gas-phase dissociative ionization e⁻ + NEtMe → CH3NCHCH3⁺ + H + 2 e⁻, parent molecule: ethylmethylaminyl radical
functional: B2GP-PLYP-D3(BJ)//ωB97X-D3(BJ)
remark: not checked against measurements
0 K thermochemical threshold energy: 9.88 eV

isolated neutral Hf–Ta atom pair, putative electronic ground state
functional: scalar-relativistic r2SCAN
HOMO energy at 1.5 Å: -2.94 eV
HOMO energy at 1.6 Å: -2.66 eV
HOMO energy at 1.8 Å: -3.66 eV
HOMO energy at 2 Å: -3.23 eV
HOMO energy at 2.2 Å: -3.93 eV

AlMe2Cl adsorbed on bare monoclinic ZrO2(001), coverage 0.93 × 10¹⁴ cm⁻², molecular state
functional: rev-vdW-DF2//r2SCAN+rVV10
remark: not checked against measurements; counts from the monomer, though the vapour can be largely dimers; the surface is metastable, as it has a lower form; at best metastable, as a reacted form is lower in r2SCAN+rVV10; a bond of the surface opens
adsorbate binding energy Eb (more negative = stronger binding): -2.79 eV

the gas-phase reaction MoCl5(OMe2) → MoCl5 + Me2O
functional: a collision-limit estimate on PBE0-D3(BJ)
remark: not checked against measurements
log10 of an upper bound on the high-pressure rate constant in s⁻¹ at 200 °C: 11.6
log10 of an upper bound on the high-pressure rate constant in s⁻¹ at 300 °C: 12.6

clean Mo(110), reaction MoOF4 → MoOF3* + F* at a full inhibitor layer of (dimethylamino)trimethylsilane (bound by SiMe3(NMe2) → SiC5H14N* + ½ H2; 2.0 per nm²), cell footprint 1.54 nm²
functional: r2SCAN+rVV10
remark: not checked against measurements; the inhibitors move aside, over an unknown barrier
TS energy relative to separated reactants: -3.65 eV
activation energy Ea referenced to the adsorbed state: 0.13 eV
ΔE_rxn (separated reactants → adsorbed products): -3.80 eV

β-Si₃N₄(0001) with surface densities of 6.0 nm⁻² for NH₂ and 6.0 nm⁻² for NH, band of the symmetric N-H stretch of weakly hydrogen-bonded NH2 bonded to Si (7 modes per cell) at the reacting site before the step N-H* + MoF6 → N-MoF5* + HF, cell covering 1.5 square nanometres
functional: GGA-PBEsol
remark: such values missed their lab check in r2SCAN+rVV10
intensity-weighted band center in the harmonic approximation: 3367 cm-1

amorphous TiO2 with 4.1 OH per nm², reaction O-H* + MoO2Cl2 → O-MoO2Cl* + HCl at a full inhibitor layer of butanethiol (bound by BuSH + OH* → C4H9S* + H2O; 2.7 per nm²), 1.46 nm² cell
functional: optB88-vdW//r2SCAN+rVV10
remark: not checked against measurements; one patch of a glass that a learned potential made
ΔE_rxn (separated reactants → adsorbed products): -0.59 eV

C₂H₅* + O* -> CH₃CH* + OH* on Ru (101̄5)
functional: RPBE//rev-vdW-DF2
remark: not checked against measurements
ΔEr (each adsorbed species calculated separately): 0.10 eV

the aqueous cleavage of the Si-F bond of SiH2(SiH3)-F (a cluster model of silicon after a halogen's etch) by OH⁻, 3 further explicit waters, etchant at 1 mol/L, associative path
functional: ωB97M-V/C-PCM//B3LYP-D4
remark: this method missed its lab check; no saddle was found, so a constrained structure stands in for it; in ωB97M-V/SMD it lies below a neighboring minimum, so is no barrier from that side
ΔG at 25 °C from the separated reactants to the first transition state (Si–O bond formation with hydrogen transfer): 36.7 kJ mol⁻¹

MoO(OH)* on Si-terminated t-MoSi₂(112)
functional: RPBE//rev-vdW-DF2
remark: the same calculation in rev-vdW-DF2 missed its lab check; some starts fell apart, so it may be short-lived
formation energy with Mo(s), H₂O(g) and H₂(g) as reference states: -1.27 eV

trigonal Te (P3121), interstitial C
functional: r2SCAN+rVV10
minimum C–Te interatomic distance in charge state +2: 2.06 Å
minimum C–Te interatomic distance in charge state +1: 2.06 Å
minimum C–Te interatomic distance in charge state 0: 2.05 Å
minimum C–Te interatomic distance in charge state -1: 2.05 Å
minimum C–Te interatomic distance in charge state -2: 2.04 Å

gas-phase DEA reaction SiCl₂(PH₃) + e⁻ → SiCl(PH₃) + Cl⁻
functional: CCSD(T)//ωB97X-D3(BJ)
remark: not checked against measurements
0 K thermochemical threshold energy: 0.59 eV

BaPb (Cmcm), axes c < a < b
functional: RPBE
unit-cell parameter a: 5.465 Å
lattice constant b: 13.113 Å
lattice parameter c: 4.971 Å
measured: a = 5.29, b = 12.6, c = 4.78 Å (on the paper's own axes)

monoclinic HfO₂ (P2₁/c), point defect Nᵢ, M_tot = 0 μ_B at q = +3, M_tot = 1 μ_B at q = +2
functional: DD-r2SCAN
remark: the host also self-traps holes; such values missed their lab check
vertical hole photoionization energy of the defect in charge state +3: 2.66 eV

amorphous indium-zinc oxide (2:1 In:Zn), Zn atom (bonded to 4 O; 3.04 Å from the defect) at interstitial H (charge -1; as H on metal; nearest metals Zn at 1.7 Å, In at 1.8 Å, Zn at 3.0 Å, In at 3.2 Å and In at 3.3 Å)
functional: r2SCAN meta-GGA
remark: such values missed their lab check; a learned potential made the glass; usually not the lowest form at this charge; the sign means little, as η is near 1
⁶⁷Zn NMR quadrupolar coupling parameter C_Q: 25.1 MHz
η (EFG): 0.90

wet-etch step in which aqueous HF cleaves the Si-Si bond of the SiH₂(OH)-Si(GeH₃)₃ cluster representing SiGe, 3 additional explicit water molecules, 1 M etchant, associative mechanism
functional: ωB97M-V/SMD//B3LYP-D4
remark: this method missed its lab check
product complex (PC) electronic energy relative to infinitely separated reactants: -141.9 kJ mol⁻¹